Computed values

Measurements on GeO2 (P3221) find a C11 of 64 GPa (single crystal, Brillouin scattering), a C12 of 25.1 GPa (single crystal, Brillouin scattering), a C13 of 32 GPa (single crystal, Brillouin scattering) and a C33 of 118 GPa (single crystal, Brillouin scattering). Measurements on GeO2 (amorphous, vitreous) find a shear modulus of 18.9 GPa (77 K) and a Young's modulus of 43.3 GPa (298 K). α-quartz GeO2 was studied in rigid-ion Morse (force field), where its Voigt–Reuss–Hill shear modulus equals 21.42 GPa, its isotropic Young's modulus in the Voigt–Reuss–Hill (VRH) scheme equals 37.32 GPa, its C11 equals 49.61 GPa, its C12 equals -11.03 GPa, its C13 equals -6.16 GPa and its C33 equals 36.95 GPa.
Hg2S2Se3Zn3 (#160) was studied in Stillinger-Weber (force field), where its Voigt–Reuss–Hill shear modulus equals 26.52 GPa, its isotropic Young's modulus in the Voigt–Reuss–Hill (VRH) scheme equals 70.40 GPa, its C11 equals 105.2 GPa, its C12 equals 50.31 GPa, its C13 equals 47.17 GPa and its C33 equals 112.3 GPa.
Within SevenNet-0 (machine-learned potential), HfN2W2Zr (#99) (remark: doubtful: it relaxed to a cell whose proportions differ from the given one's by over 8%) is found to have a Voigt–Reuss–Hill shear modulus of 52.49 GPa, an isotropic Young's modulus in the Voigt–Reuss–Hill (VRH) scheme of 137.9 GPa, a C11 of 279.2 GPa, a C12 of 149.6 GPa, a C13 of 93.50 GPa and a C33 of 99.10 GPa.
Within PET-OMat-S (machine-learned potential), LaAl2N3 (P-3m1) is found to have a Voigt–Reuss–Hill shear modulus of 64.94 GPa, an isotropic Young's modulus in the Voigt–Reuss–Hill (VRH) scheme of 171.7 GPa, a C11 of 228.0 GPa, a C12 of 119.5 GPa, a C13 of 89.11 GPa and a C33 of 425.5 GPa.
CSi9 (#44) was studied in PET-OMAD-S (machine-learned potential), where its Voigt–Reuss–Hill shear modulus equals 59.67 GPa, its isotropic Young's modulus in the Voigt–Reuss–Hill (VRH) scheme equals 149.1 GPa, its Hill-averaged Poisson ratio equals 0.250, its hardness (Vickers, empirical estimate) equals 9.010 GPa, its vL (polycrystal) equals 8.472 km/s and its polycrystalline transverse sound velocity equals 4.893 km/s.
MgO6Zn5 (#146) was studied in MACE-MPA-0 (machine-learned potential), where its Voigt–Reuss–Hill shear modulus equals 40.75 GPa, its isotropic Young's modulus in the Voigt–Reuss–Hill (VRH) scheme equals 110.6 GPa, its C11 equals 188.7 GPa, its C12 equals 109.0 GPa, its C13 equals 92.30 GPa and its C33 equals 194.8 GPa.
Within MACE-MPA-0 (machine-learned potential), Ag3Cl4Li (#12) is found to have a Voigt–Reuss–Hill shear modulus of 6.10 GPa and an isotropic Young's modulus in the Voigt–Reuss–Hill (VRH) scheme of 17.27 GPa.
Within PET-MAD-S 1.6 (machine-learned potential), N2SnZn (#160) is found to have a Voigt–Reuss–Hill shear modulus of 64.35 GPa, an isotropic Young's modulus in the Voigt–Reuss–Hill (VRH) scheme of 167.4 GPa, a C11 of 263.9 GPa, a C12 of 100.9 GPa, a C13 of 69.59 GPa and a C33 of 254.4 GPa.
Within LDA, BrMg2P (#160) is found to have a Voigt–Reuss–Hill shear modulus of 10.68 GPa, an isotropic Young's modulus in the Voigt–Reuss–Hill (VRH) scheme of 28.96 GPa, a C11 of 68.78 GPa, a C12 of 40.47 GPa and a C13 of 16.80 GPa.
HfNiZn5 (#123) was studied in MACE-MPA-0 (machine-learned potential), where its Voigt–Reuss–Hill shear modulus equals 45.28 GPa, its isotropic Young's modulus in the Voigt–Reuss–Hill (VRH) scheme equals 117.5 GPa, its C11 equals 153.9 GPa, its C12 equals 44.19 GPa, its C13 equals 86.32 GPa and its C33 equals 135.6 GPa.
TiWRu2 (P4/mmm) was studied in PET-OMat-S (machine-learned potential), where its Voigt–Reuss–Hill shear modulus equals 107.9 GPa, its isotropic Young's modulus in the Voigt–Reuss–Hill (VRH) scheme equals 282.9 GPa, its C11 equals 413.7 GPa, its C12 equals 146.6 GPa, its C13 equals 192.2 GPa and its C33 equals 356.5 GPa.
ordered Sc0.5In0.5N (#156) was studied in SevenNet-0 (machine-learned potential), where its Voigt–Reuss–Hill shear modulus equals 43.26 GPa, its isotropic Young's modulus in the Voigt–Reuss–Hill (VRH) scheme equals 117.3 GPa, its C11 equals 210.5 GPa, its C12 equals 117.6 GPa, its C13 equals 103.4 GPa and its C33 equals 163.0 GPa.